First-principles data

When tetragonal Ca2SbTaO6 in I4/m is calculated with LDA, the calculated VBM–CBM gap is 1.62 eV. When alpha-quartz silica (biaxial ε_∥ = +2.4%, (0001) plane) is calculated with LDA, the calculated VBM–CBM gap is 5.33 eV. In experiments on unstrained SiO2 (quartz, P3121), the band gap is 9.0 eV (approximate). When WO3 in P4/nmm is calculated with HSE06@PBE, the calculated VBM–CBM gap is 2.18 eV. Experiment gives WO3 (monoclinic, P21/c) a band gap of 2.8 eV. We ran TASK on trigonal LiBSe2 in P3m1 (biaxial ε_∥ = +1.5%, (0001) plane) and found that its calculated VBM–CBM gap is 0.77 eV. When LaNbO4 in P-4m2 is calculated with PBE, the calculated VBM–CBM gap is 1.40 eV. As measured, LaNbO4 (monoclinic fergusonite, C2/c) has a band gap of 4.35 eV (powder, UV-vis diffuse reflectance). We ran GW (G₀W₀@PBE) on InGa2AlAs4 in Cm and found that its calculated VBM–CBM gap is 1.46 eV. We ran HSE06@PBE on monoclinic indium gallium aluminum nitride In2GaAl3N6 in Cm (+1.5% biaxial strain in (001), no Poisson relaxation) and found that its calculated VBM–CBM gap is 2.41 eV. When orthorhombic Ru-Cu-Al compound RuCuAl2 in Amm2 is calculated with PBE, the calculated VBM–CBM gap is 0.00 eV.